DFT results

1. PdY [No. 63], +1.2% uniaxial strain along [010]: MEAM (force field) cell volume per atom 21.9 Å³/atom
2. Ni3Zn3Si [R-3m], on the lattice of Ni3Zn3Ga: vdW-DF-C09 largest local magnetic moment (spin contribution) 0.000 Bohr magnetons
3. Rb₄HCl₂Br [No. 10]: PET-OMAD-S+D3(BJ) (machine-learned potential) formation energy -1.59 eV/atom
4. NaHSe [No. 160]: RPA@r2SCAN (remark: doubtful: it includes the strain energy of another functional's geometry) formation energy -0.73 eV/atom [measured: NaHSe (phase not stated): formation enthalpy = -27.8 kcal/mol (298 K)]
5. K₄H₂ClBr [No. 10], at 6 GPa: PET-OMAD-S (machine-learned potential) wavenumber of the lowest-lying optical phonon at the Brillouin zone centre (negative if imaginary) 44.27 cm^-1
6. CaGaAlSe2S2 [P21], -1.6% biaxial strain in the (010) plane: SevenNet-0 (machine-learned potential) E_strain 3.859 meV/atom, average in-plane stress (tensile positive) -1.550 GPa
7. ZnO, +2.4% biaxial strain in the (10-10) plane: HSE06 cell volume per atom 12.2 Å³/atom [measured: unstrained ZnO (P63mc): volume = 11.90 Å³/atom (293 K, diffraction)]
8. AlNi2Cu3 [P6/mmm]: HSE06 wavenumber of the lowest-lying optical phonon at the Brillouin zone centre (negative if imaginary) -107.9 cm^-1
9. Ta2RhCo [P4/mmm]: HSE06 electronic density of states near the Fermi level (within about 0.2 eV) 0.707 states/eV per atom, shear modulus (VRH average) 69.17 GPa, E_VRH 190.1 GPa, elastic constant C11 348.7 GPa, elastic constant C12 211.7 GPa, elastic constant C13 184.2 GPa
10. BaGe3Si [I4mm]: PBEsol+SOC computed bandgap energy 0.00 eV
11. SnP₃ [No. 25]: MACE-MPA-0 (machine-learned potential) (remark: doubtful: it relaxed to a cell whose proportions differ from the given one's by over 8%) wavenumber of the lowest-lying optical phonon at the Brillouin zone centre (negative if imaginary) -301.3 cm^-1
12. WCu₃As₂ [No. 115]: MS-B86bl formation energy 0.10 eV/atom
13. SnHg₂GeAs₂P₂ [No. 5]: r2SCAN cell volume per atom 25.4 Å³/atom
14. CaMgGe₂Al [No. 119]: r2SCAN ρ_0 × λ (∥ c) 9.051 10⁻¹⁶ Ω m²
15. In7P2As3Sb2 [R3m], -1.5% uniaxial strain along [1-100]: r2SCAN (remark: without LO-TO splitting) highest phonon wavenumber at q = 0 (without LO–TO splitting) 316 cm^-1
16. AgAl7 [Fm-3m]: HSE06 computed bandgap energy 0.00 eV
17. CuNiMg [No. 74]: PET-OMat-S (machine-learned potential) (remark: without LO-TO splitting) highest phonon wavenumber at q = 0 (without LO–TO splitting) 330 cm^-1
18. MgCu2GeTe4 [I-42m]: PBEsol+D3(BJ) cell volume per atom 26.9 Å³/atom
19. Cu₂NiSc₃ [No. 65], +3% biaxial strain in the (001) plane: HSE06 (remark: doubtful) E_strain 16.41 meV/atom
20. Au₄RbK₅BrCl [No. 44]: mBEEF m_e* 0.39 m0
21. SnGa₂Sr₃Ge [No. 44]: MS-PBEl computed bandgap energy 0.00 eV
22. MnFrBr₃ [No. 194]: MGGAC (remark: not the ground state) magnetization M 1.00 μB/atom
23. AlMn₂LaMg [No. 119]: HSEsol (remark: doubtful: it relaxed to a cell whose proportions differ from the given one's by over 8%) magnetization M 1.76 μB/atom
24. AlBN2 [Pc], +1% uniaxial strain along [001]: HSE06 computed bandgap energy 3.92 eV